Computed values

wurtzite AlAs [P63mc], (11-20) surface, 6.0 Å film
functional: r2SCAN meta-GGA
E_vac − E_CBM: 4.36 eV
expt.: AlAs (zincblende, F-43m): electron affinity 3.5 eV (298 K)

Rb2NaIrBr6(10-10) [P-3m1], film thickness 12.7 Å
functional: HLE17
E_vac − E_CBM: 4.29 eV

ScZrRuGa(110) [P4mm], film thickness 6.9 Å
functional: HSE06 hybrid DFT
electronic DOS in a window of about ±0.2 eV centered on the Fermi energy: 0.664 states/eV per atom

Zr4CoNi(100) [I422], film thickness 12.7 Å
functional: DFT (PBEsol)
γ_surf: 2.10 J m⁻²

Ti6GaSi [P-6m2], As substituting for Si, 1 in 6
functional: HSE06 hybrid DFT
electronic DOS in a window of about ±0.4 eV centered on the Fermi energy: 0.556 states/eV per atom

TaW3S5Te3 [Pm], Br substituting for S (site 2 of 5), 1 in 10
functional: r2SCAN+rVV10
electronic DOS in a window of about ±0.4 eV centered on the Fermi energy: 0.298 states/eV per atom

SrTl [Pm-3m]
functional: r2SCAN meta-GGA
cell volume per atom: 33.7 Å³/atom
expt.: volume 32.92 Å³/atom (diffraction)

BaWO4 [C2/c], Sb substituting for W, 1 in 4
functional: DFT (PBEsol)
remark: doubtful: it relaxed to a cell whose proportions differ from the given one's by over 8%
ΔE_sub: 6.28 eV

CaIn2(11-20) [P63/mmc], film thickness 9.7 Å
functional: r2SCAN meta-GGA
electronic DOS in a window of about ±0.2 eV centered on the Fermi energy: 0.628 states/eV per atom

BaSr2Ca4 [P3m1], neutral barium vacancy (VBa), 28-atom host supercell
functional: r2SCAN meta-GGA
electronic DOS in a window of about ±0.4 eV centered on the Fermi energy: 1.286 states/eV per atom

ZnSiO3 [Pnc2]
functional: DFT (PBEsol)
average electron effective mass: 0.31 m_0

Pb3O4 [P42/mbc]
functional: HISS+SOC
theoretical largest gap near EF: 2.601 eV
theoretical energy separation between the highest filled and lowest empty states: 2.601 eV
expt.: band gap 2.1 eV (n-type)